[r²SCAN] Sc2NiAl [Fm-3m, No. 225]: average volume per atom = 18 Å³ per atom
[r²SCAN] Li2PdO2 [Immm, No. 71]: average volume per atom = 10 Å³ per atom [experiment: volume 10.41 Å³/atom (diffraction)]
[r²SCAN] ZrOsSi [Pnma]: average volume per atom = 16 Å³ per atom
[r²SCAN+U] KWF6 [Imm2, No. 44]: average volume per atom = 17 Å³ per atom
[r²SCAN+rVV10] ZrNI [P21/c, No. 14]: average volume per atom = 24 Å³ per atom
[r²SCAN] NbRhPt [Pnma, No. 62], spin-unpolarized: average volume per atom = 16 Å³ per atom
[r²SCAN] ThRhGa [P-62m, No. 189]: average volume per atom = 20 Å³ per atom
[r²SCAN] ScMoNi6 [Pmm2, No. 25]: average volume per atom = 12 Å³ per atom
[r²SCAN] Al3BP4 [P63mc, No. 186]: average volume per atom = 18 Å³ per atom
[r²SCAN+rVV10] GaSCl [Pca21]: average volume per atom = 24 Å³ per atom
[r²SCAN+rVV10] Rb2LaLuO4 [P-3m1, No. 164]: average volume per atom = 18 Å³ per atom
[GGA-PBE] LiTaOsAl [F-43m]: average volume per atom = 15 Å³ per atom
[r²SCAN+U] MnTcO3 [R-3, No. 148]: average volume per atom = 11 Å³ per atom
[r²SCAN+U] Tl2MnPdF6 [Fm-3m, No. 225]: average volume per atom = 16 Å³ per atom
[r²SCAN] Mn3N2 [P63/mmc, No. 194]: average volume per atom = 12 Å³ per atom
[GGA-PBE] LaBe2 [P6/mmm, No. 191]: average volume per atom = 19 Å³ per atom
[r²SCAN] Mo4CP3 [P63/mmc]: average volume per atom = 14 Å³ per atom
[HSE] LiMgInO3 [Imm2]: average volume per atom = 10 Å³ per atom
[r²SCAN] LaHf4Zn8 [P6/mmm, No. 191]: average volume per atom = 18 Å³ per atom
[r²SCAN] Ba2Ag2NiO2Se2 [I4/mmm]: average volume per atom = 20 Å³ per atom
[HSE] Mn2OF5 [P1]: average volume per atom = 12 Å³ per atom
[GGA-PBE] D019 Ti3Ga: average volume per atom = 16 Å³ per atom [experiment: volume 16.54 Å³/atom (diffraction)]
[r²SCAN+rVV10] BaTiSe3 [P63mc]: average volume per atom = 26 Å³ per atom
[r²SCAN] ordered Rb0.75K0.25Br [Pm-3m, No. 221]: average volume per atom = 40 Å³ per atom